PBE+D3 gives GeO8Si2Sn (No. 143) a theoretical E_g of 2.89 eV.
PBE predicts that As2PbPd2 (No. 129) has a theoretical E_g of 0.00 eV.
HSE06@PBE predicts that AlAs3GaIn2P (No. 25) has a theoretical E_g of 0.91 eV.
HSE06@PBE gives AlAsIn5P5 (No. 1) a theoretical E_g of 1.34 eV.
PBEsol gives CoCuRu2(110) (No. 47) (8.4 Å film) (remark: doubtful) a theoretical E_g of 0.00 eV.
HSE06@PBE predicts that Al5InWO12 (P1) has a theoretical E_g of 4.73 eV.
PBE predicts that a (100) slab of barium monosilicide (BaSi) (No. 63) (5.0 Å film) has a theoretical E_g of 0.00 eV.
rev-vdW-DF2 gives a 2D slab of Te4TiZr (No. 10) (1 layer) a theoretical E_g of 0.00 eV.
r2SCAN gives a (11-20) slab of niobium monosulfide (NbS) (No. 187) (8.2 Å film) a theoretical E_g of 0.00 eV.
In experiments on bulk Bi2O6Sr (PbSb2O6 type, P-31m), the band gap is 1.93 eV. HSE06 predicts that Bi2O6Sr(11-20) (No. 162) (11.1 Å film) has a theoretical E_g of 2.39 eV.
Experiment gives CrGeTe3 (R-3) a band gap of 0.6 eV (indirect, approximate). WC gives CrGeTe3 (No. 148) a theoretical E_g of 0.35 eV.
Experimentally, bulk SrHfO3 (cubic perovskite, Pm-3m) has a band gap of 6.1 eV. HSE06@PBE predicts that tetragonal perovskite strontium hafnate(100) (5.7 Å film) has a theoretical E_g of 5.09 eV.
r2SCAN predicts that Pd2Se3Te(100) (No. 4) (12.1 Å film) has a theoretical E_g of 0.61 eV.
HSE06@PBE predicts that GeO4Sn (No. 88) has a theoretical E_g of 2.54 eV.
Experiment gives CdTe (P63mc) a band gap of 1.47 eV (film, UV-Vis absorption). PBEsol gives wurtzite cadmium telluride(10-10) (No. 186) (3.9 Å film) a theoretical E_g of 1.99 eV.
Experimentally, bulk GaAs (sphalerite, F-43m) has a band gap of 1.43 eV (at Γ). HSE06@PBE predicts that the (110) surface of zinc-blende GaAs (F-43m) (8.1 Å film) has a theoretical E_g of 1.67 eV.
PBE predicts that GeSiTi(100) (No. 43) (6.1 Å film) has a theoretical E_g of 0.00 eV.
In the lab, NbNO (P21/c) shows a band gap of 2.1 eV (film). HSE06@PBE predicts that baddeleyite-type NbNO (P21/c) has a theoretical E_g of 3.05 eV.
HSE06 predicts that Li2SSb2Se3 (No. 1) has a theoretical E_g of 0.00 eV.
WC predicts that zinc aluminate spinel (No. 227) has a theoretical E_g of 3.75 eV.
HSE06@PBE predicts that a 2D slab of SSe3W2 (No. 8) (2 layers) has a theoretical E_g of 1.69 eV.
LDA gives Co2Mo2Ni(110) (No. 139) (5.5 Å film) a theoretical E_g of 0.00 eV.
Experiment gives ZrOs (Pm-3m) a band gap of 0 eV (a metal, no gap). PBE predicts that ZrOs (Pm-3m) has a theoretical E_g of 0.00 eV.
In the lab, bulk Ge0.8Si0.2 (alloy, Fd-3m) shows a band gap of 0.86 eV (single crystal). PBE gives Ge4Si(100) (No. 12) (17.4 Å film, hydrogen-capped) a theoretical E_g of 0.60 eV.